Simulation summary

With r²SCAN, we obtain for Cd₈IrCu₃ in No. 221 a density of states within about 0.4 eV of the Fermi level of 0.386 states/eV per atom.

With MACE-MPA-0 (machine-learned potential), we obtain for Ni₈N in No. 225 a lowest optical phonon at the zone centre (negative if imaginary) of 111.0 cm⁻¹.

Calculations on Ni₂Co₂Fe in No. 160 ((0001) plane strained biaxially by -0.75%) with MACE-MPA-0 (machine-learned potential) yield an energy relative to the unstrained cell of 1.593 meV/atom and a mean in-plane stress, positive in tension of -3.110 GPa.

Calculations on RuTlCsCl₆ in No. 216 with SevenNet-l3i5 (machine-learned potential) yield a volume of 30.0 Å³/atom.

With r²SCAN, we obtain for AuNaO₂ in No. 63 (uniaxially strained by +3% along [010], zero transverse strain) (remark: doubtful) a hole mass (harmonic mean over directions) of 2.110 m_e.

With GGA-PBEsol, we obtain for Au₃Zr in No. 59 ((010) plane strained biaxially by -1.5%) a volume of 17.6 Å³/atom.

Calculations on Ta₅Ti₂ in No. 139 ((100) plane strained biaxially by -1.2%) with EAM (force field) yield a volume of 17.8 Å³/atom.

Calculations on NiCoCr₆Nb₂Ta₂ in No. 10 with r2SCAN+rVV10 yield a density of states within about 0.4 eV of the Fermi level of 1.199 states/eV per atom.

Calculations on Zn₂BeMgSe₄ in No. 121 with GGA-PBEsol yield an elastic constant C13 of 51.46 GPa, an elastic constant C33 of 80.03 GPa, an elastic constant C44 of 38.25 GPa, a Poisson's ratio (Hill average) of 0.309, a longitudinal speed of sound in a polycrystal of 4.678 km/s and a transverse speed of sound in a polycrystal of 2.462 km/s.

With r²SCAN, we obtain for SrCF in No. 12 a volume of 17.7 Å³/atom.

Calculations on AlCuS₂ in No. 84 with PET-OMat-S (machine-learned potential) yield a volume of 24.7 Å³/atom. Experimentally, AlCuS2 (I-42d) has a volume of 18.38 Å³/atom (diffraction).

With PET-OMat-S (machine-learned potential), we obtain for AlHf₂ in No. 139 (remark: without LO-TO splitting) a top optical phonon of 259 cm-1.